First-principles data

Formula, Symmetry, experimental value, Functional, Remark, Net magnetic moment [μB/atom]
monoclinic NiScAlS4, Cm, -, r²SCAN+rVV10, -, 0.00
monoclinic Cu2ZrGeO6, P2/c, -, DFT-r2SCAN, -, 0.00
tetragonal FeScRuO5, I4/mmm, -, r²SCAN+U, -, 0.00
triclinic ZnGa2SiS6, P1, -, r²SCAN+rVV10, -, 0.00
cubic TaGa2Ge2, Pn-3m, -, DFT-r2SCAN, -, 0.00
monoclinic Cu2Hf2O5, C2/m, -, DFT-r2SCAN, -, 0.00
trigonal La2ScN3, P3, -, DFT-r2SCAN, -, 0.00
MnPt2, I41/amd, -, DFT-r2SCAN, -, 0.00
orthorhombic MnFe6In5O18, Pnnm, -, r²SCAN+U+rVV10, -, 0.00
TaSn, P-3m1, -, DFT-r2SCAN, -, 0.00
hexagonal diiron phosphide, P-62m, "saturation moment per atom 0.9567 μB (hexagonal Fe2P type, magnetisation)", DFT-r2SCAN, -, 1.05
Ti2GeSi, P21/m, -, DFT-r2SCAN, -, 0.00
monoclinic Cd3InCr8AsS15, Pm, -, DFT-r2SCAN, -, 0.86
Ca2Bi2(PO4)3Cl, P1, -, r²SCAN+rVV10, -, 0.00
monoclinic Ca3NbO6, P21, -, DFT-r2SCAN, the magnetic order is undecided, 0.10
tetragonal ThScAu2InSn, I-4, -, DFT-r2SCAN, -, 0.00